DFT results

Within r²SCAN, CaZr₄Al₂C₃ [P3̄m1] is found to have a volume of 17.4 Å3/atom.

Within r2SCAN+U, the neutral O vacancy (VO) in Cs₈Cr₃TeO₁₆ [Pm] (O-rich) is found to have an energy of formation of 1.31 eV.

Within r²SCAN, NiAl₆TiO₁₂ [R3̄] is found to have a volume of 8.9 Å3/atom.

V₂W₁₀N₁₃ [P4/mbm] was studied in r²SCAN, where its net magnetic moment μ equals 0.00 μB/atom.

Within r2SCAN+rVV10, monoclinic Sr₂CdWO₆ is found to have an E_form of -2.69 eV per atom.

Sc2Nb5Ga3Al20 [Cmmm] was studied in r²SCAN, where its computed electronic band gap equals 0.00 eV.

WSi₂ [C2/c] was studied in r²SCAN, where its D(EF) equals 0.05 per eV per atom.

Within r²SCAN, CaSe [R3̄m] is found to have a B0 of 51 GPa. As measured, CaSe (Fm-3m) has a bulk modulus of 51 GPa.

Si₃₉C₄₁ [C2] was studied in r²SCAN, where its B0 equals 230 GPa.

Ag₂Hg₂In [P3̄m1] was studied in r²SCAN, where its net magnetic moment μ equals 0.00 μB/atom.

The (110) surface of CuV2O6 [P-1] was studied in r2SCAN+U, where its surface energy per unit area equals 0.45 J m⁻².

Within r²SCAN, Nb₄Mo₁₄Ru₂B₂₀H [P1] (no spin) is found to have a volume of 10.3 Å3/atom.

Within HSE06+D3, Ca₅SnS₆ [P3̄m1] is found to have a volume of 22.4 Å3/atom.

Fe₂As [R3̄m] was studied in r²SCAN, where its volume equals 13.7 Å3/atom. When Fe2As (P4/nmm) is measured, the volume is 13.10 Å³/atom (diffraction).

Na₅Fe₆O₁₂(114) [P1̄] was studied in r2SCAN+U+rVV10, where its surface energy per unit area equals 0.73 J m⁻².

Within r²SCAN, SrScZr₂N₄ [R3̄m] is found to have a volume of 13.1 Å3/atom.

Er2Zr3Sn4 [P21/c] was studied in r²SCAN (remark: 4f moments left out), where its net magnetic moment μ equals 0.00 μB/atom.

NaLiMgSn₂Se₄(0001) [R3m] was studied in r2SCAN+rVV10 (remark: may be polar), where its surface energy per unit area equals 0.42 J m⁻².

Within r²SCAN, Mn₃Fe₉Si₄ [Amm2] is found to have a net magnetic moment μ of 1.87 μB/atom. In the lab, Fe2.25Mn0.75Si (alloy, Fm-3m) shows a saturation moment per atom of 0.65 μB (saturation magnetization).

Within PBEsol, MgCu₂Si₂(114) [I4/mmm] is found to have a surface energy per unit area of 1.22 J m⁻².

Within r²SCAN, Na₄Hf₃Ti₉N₁₆ [P1] is found to have a net magnetic moment μ of 0.00 μB/atom.

Within r2SCANh, Ag₁₆Al₁₅SbTe₈S₂₄ [P1] (no spin) is found to have a computed electronic band gap of 2.32 eV.

Within r2SCAN+rVV10, Li₃InSiSe₅ [Pna2₁] is found to have a B0 of 34 GPa.

NiWTe₄ [P2₁/m] was studied in r2SCAN+rVV10, where its net magnetic moment μ equals 0.00 μB/atom.